DFT results

| Formula | Space group | System | Functional | Result | experiment |
|---|---|---|---|---|---|
| SnONH | Pnma | - | HSE06+D3 | calculated smallest direct band-gap energy Eg,dir 3.62 eV; density 6.19 g/cm3; decomposition energy ΔEd (compound minus competing phases) -2 meV atom⁻¹ | - |
| InGe₃P | Imm2 | - | r2SCAN+rVV10 | calculated energy gap 0.51 eV | - |
| sodium iron phosphate | Pna2₁ | - | r2SCAN+U | average volume per atom 14.2 Å³ per atom | NaFePO4 (Pnma): volume 11.43 Å³/atom (296 K, diffraction) |
| potassium barium niobium oxide (KBaNb₂O₆) | Fm-3m | (311) face | r2SCAN meta-GGA | E_surf 1.22 J/m^2 | - |